First-principles data

tetragonal Nb2Pt (P4/nmm) | WC | volume: 17 Å³ per atom
Zr3VC2N2 (P-6m2) | rev-vdW-DF2 | volume: 11 Å³ per atom
BaCu2SiS4 (I-42m) | DFT-PBEsol | volume: 20 Å³ per atom
NbZn2Ag (P4/mmm) | DFT-HSE06 | volume: 16 Å³ per atom
rhombohedral Sc2In2Al3N7 (R3m) | r2SCAN+D3(BJ)-ATM | volume: 10 Å³ per atom
trigonal InAl5As3Bi3 (P3m1) | DFT-PBEsol | volume: 28 Å³ per atom
orthorhombic ZrGe2 (Fddd) | DFT-PBEsol | volume: 18 Å³ per atom [experimental value: ZrGe2 (Cmcm): volume 17.78 Å³/atom (diffraction)]
rhombohedral In4GaPSb4 (R3m) | DFT-PBEsol | volume: 32 Å³ per atom